First-principles data

| Compound | Symmetry | System | Method | Mean atomic volume [Å3/atom] | experimental value |
|---|---|---|---|---|---|
| cubic CdSe | F-43m, No. 216 | under uniaxial strain of -1.5% in the [001] direction | vdW-DF-C09 | 28.5 | unstrained CdSe (P63mc): volume 28.05 Å³/atom (diffraction) |